DFT results

| Compound | Symmetry | Case | Functional | Volume [Å³ per atom] | expt. |
|---|---|---|---|---|---|
| calcium sulfate | F-43m | -0.5% uniaxial strain parallel to [001] | GGA-PBE | 26.4 | unstrained CaSO4 (Cmcm): volume = 12.73 Å³/atom (diffraction) |
| Zr3Si3N8 | R3 | - | GGA-PBEsol | 11.6 | - |
| MoSSe | P3m1 | - | optB88-vdW | 19.7 | - |
| D019 trititanium aluminide | - | +0.5% uniaxial strain parallel to [0001] | EAM (force field) | 17.2 | unstrained Ti3Al (P63/mmc): volume = 16.72 Å³/atom (300 K, diffraction) |
| indium oxide | P-3m1 | - | r2SCAN+D4 | 12.2 | In2O3 (R-3c): volume = 12.61 Å³/atom (diffraction) |
| MnCoNi2 | Pmmm | - | SevenNet-l3i5 (machine-learned potential) | 11.3 | - |
| WGeSi | Ibam | -2.4% uniaxial strain parallel to [010] | r²SCAN | 14.0 | - |
| WSTe | R3m | under an applied pressure of 2 GPa | PBE+D3(BJ) | 19.7 | - |
| B8 aluminum arsenide | - | - | GGA-PBEsol | 18.0 | AlAs (F-43m): volume = 22.67 Å³/atom (diffraction) |
| SnGe3Se4 | Pm | +2% uniaxial strain along [100] | DFT-LDA | 23.0 | - |
| SnZrSi2O8 | Amm2 | at 1.5 GPa | PET-MAD-S 1.6 (machine-learned potential) | 10.8 | - |
| wurtzite zinc sulfide | - | (0001) in-plane biaxial strain of -2% | GGA-PBE | 19.6 | unstrained ZnS (P63mc): volume = 19.81 Å³/atom (diffraction) |
| AlN | Fm-3m | - | vdW-DF2 | 9.0 | AlN (P63mc): volume = 10.43 Å³/atom (diffraction) |
| B<sub>3</sub>P<sub>2</sub>As | I-4m2 | +0.5% uniaxial strain parallel to [100] | r²SCAN | 12.3 | - |
| PtCo<sub>2</sub>Al<sub>6</sub> | P4/mmm | under an applied pressure of 8 GPa | SevenNet-l3i5 (machine-learned potential) | 14.9 | - |
| PbSrTi<sub>2</sub>O<sub>6</sub> | Amm2 | - | SevenNet-l3i5 (machine-learned potential) | 12.7 | - |
| tetragonal zirconia | - | - | r²SCAN | 11.3 | volume = 11.16 Å³/atom (diffraction) |
| CaMgAsCl | Pmm2 | - | GGA-PBEsol | 23.6 | - |
| NbWO<sub>4</sub> | Cmmm | (001) in-plane biaxial strain of +1.6% | AM05 | 11.6 | - |
| MoRu<sub>2</sub>IrO<sub>8</sub> | Pmmm | - | SevenNet-0 (machine-learned potential) | 11.2 | - |
| SrFeCO<sub>2</sub> | P4/mmm | AFM, alternating (110) planes | GGA-PBE | 11.9 | - |
| VBrCl | Cm | under an applied pressure of 0.5 GPa | PBE+D3(BJ) | 21.8 | - |
| TaTiSi<sub>2</sub> | Cmmm | - | vdW-DF-cx | 15.2 | - |
| ordered In<sub>0.5</sub>Al<sub>0.5</sub>Sb | P-4m2 | - | PBE+D3(BJ) | 32.2 | - |
| Fe<sub>2</sub>Ni | P-3m1 | (0001) in-plane biaxial strain of +2% | PET-OMat-S (machine-learned potential) | 11.7 | - |
| Pb<sub>2</sub>HfZrO<sub>6</sub> | I4mm | - | SevenNet-0 (machine-learned potential) | 14.9 | - |
| ordered Cd<sub>0.25</sub>Mg<sub>0.75</sub>S | P4mm | - | rev-vdW-DF2 | 26.2 | - |
| L12 PdCo<sub>3</sub> | - | - | PET-OMat-S (machine-learned potential) | 12.1 | - |
| w-boron nitride | - | (0001) in-plane biaxial strain of +0.75% | GGA-PBE | 6.1 | unstrained BN (F-43m): volume = 5.91 Å³/atom (diffraction) |
| ThAu | Cmcm | (001) in-plane biaxial strain of +1.5% | SevenNet-l3i5 (machine-learned potential) | 26.6 | - |
| Zr<sub>5</sub>C<sub>2</sub>N<sub>3</sub> | R-3m | (0001) in-plane biaxial strain of +3% | PET-OMAD-S (machine-learned potential) | 12.6 | - |
| β-Ta | P42/mnm | - | GGA-PBEsol | 18.0 | Ta (P-421m): volume = 18.34 Å³/atom (diffraction) |